First-principles data

## MgTe (P4_2/mnm), at a pressure of 2 GPa
B1WC results
calculated band-gap energy: 3.47 eV
lab value: MgTe (phase not stated) at ambient pressure: band gap 3.49 eV

## ZrTiPtS6 (P3m1)
HSE06+D3(BJ) results
calculated band-gap energy: 0.60 eV

## ScGaY2N4 (Cmmm)
HSE results
calculated band-gap energy: 1.70 eV

## HfZr3Nb2N6 (P-6m2)
r2SCAN+SOC results
calculated band-gap energy: 0.00 eV

## ordered In0.8Al0.2P (Imm2)
mBJ results
calculated band-gap energy: 1.87 eV
lab value: In0.8Al0.2P (P63mc): band gap 1.8 eV (nanostructure, 300 K, broad cathodoluminescence peak assigned to the shell)

## Mo5Ru3 (P4/mmm), lattice parameters set to Ta5Ru3 values
r2SCAN+SOC results
calculated band-gap energy: 0.00 eV

## AgSbS (C2/m), at a pressure of 3 GPa
r²SCAN results
remark: doubtful: the gap is so narrow that the bands may be crossed or inverted
calculated band-gap energy: 0.06 eV

## MgZn2O3 (I4/mmm), (001) in-plane biaxial strain of +0.75%
DD-RSH-CAM results
calculated band-gap energy: 4.68 eV
lab value: MgZn2O3 (alloy, P63mc): band gap 3.99 eV (film, optical transmission)

## V2Al3 (C2/m), uniaxial strain ∥ [001]: +1%
HSE results
calculated band-gap energy: 0.00 eV

## rock-salt CaSe (Fm-3m)
evGW0@r2SCAN results
calculated band-gap energy: 3.85 eV
lab value: band gap 3.85 eV (NaCl type, single crystal, 2 K, indirect, X conduction band to Γ valence band)

## Al6P5As (P-4m2), uniaxial strain ∥ [001]: +0.8%
SOGGA11 results
calculated band-gap energy: 0.95 eV

## MgTi2Mo (P4/mmm)
N12 results
calculated band-gap energy: 0.00 eV

## AlGaSbBi (I212121)
HSE results
calculated band-gap energy: 0.42 eV

## CaHfO3 (R-3c)
vdW-DF-cx results
calculated band-gap energy: 4.16 eV

## LuScCu4O8 (I-4)
HISS results
calculated band-gap energy: 0.00 eV

## CaMg2Te3 (Cmcm)
r²SCAN results
calculated band-gap energy: 1.99 eV

## BaCe2Se3 (P-3m1)
PBEsol+SOC results
calculated band-gap energy: 0.00 eV

## AlLa2Y (P4/mmm)
GGA-PBEsol results
calculated band-gap energy: 0.00 eV

## MoIrGe (F-43m)
HSE results
calculated band-gap energy: 0.00 eV

## D019 Fe3Ga, uniaxial [0001] strain of +1.6%, laterally clamped
r²SCAN results
calculated band-gap energy: 0.00 eV

## Cd4ZnSe2Te3 (R3m)
HSE results
calculated band-gap energy: 0.96 eV

## Ta2GaSi (R3m)
GGA-PBEsol results
calculated band-gap energy: 0.00 eV

## CaTiSnO5 (C2/c)
B3PW91 results
calculated band-gap energy: 4.14 eV

## antiperovskite Ca3SnO (Pm-3m)
HSE results
calculated band-gap energy: 0.39 eV